Calculated properties

According to AM05, NbP [I41md] has a volume of 16 Å³/atom. According to rev-vdW-DF2, GeBr4 [P-43m] (+3% equibiaxial strain in (001)) has a volume of 37 Å³/atom. In the lab, unstrained GeBr4 (P21/c) shows a volume of 34.68 Å³/atom (93 K, diffraction). According to SevenNet-l3i5 (machine-learned potential), LiMnAs [P4/nmm] has a volume of 15 Å³/atom. At the r2SCAN level, Ti2Ge2TeO [P4mm] shows a volume of 17 Å³/atom. At the PBE level, TiTaAl4 [Amm2] shows a volume of 16 Å³/atom. According to MACE-MPA-0 (machine-learned potential), Ba3Ti2SnO9 [Cmmm] has a volume of 14 Å³/atom. According to PET-OMAD-S+D3(BJ) (machine-learned potential), SbSI [Pnma] (relaxed from Pna2_1) has a volume of 26 Å³/atom. Experimentally, it has a volume of 29.73 Å³/atom (diffraction). According to PBEsol, ZnHgSSe [R3m] (under uniaxial strain of -1% in the [11-20] direction) has a volume of 24 Å³/atom. At the PET-OMat-S (machine-learned potential) level, Cr2AlNbSe6 [R3] shows a volume of 21 Å³/atom. According to SevenNet-0 (machine-learned potential), α-CsCl [Pm-3m] has a volume of 37 Å³/atom. Experimentally, CsCl (Pm-3m) has a volume of 35.04 Å³/atom (diffraction). At the PBE level, AlCu [Pmmn] (+2.4% biaxial strain in the (010) plane) shows a volume of 14 Å³/atom. In the lab, unstrained AlCu (C2/m) shows a volume of 14.03 Å³/atom (diffraction). According to PBEsol, ordered Ge0.75Si0.25O2 [R-3] (+2.4% equibiaxial strain in (0001)) has a volume of 9 Å³/atom.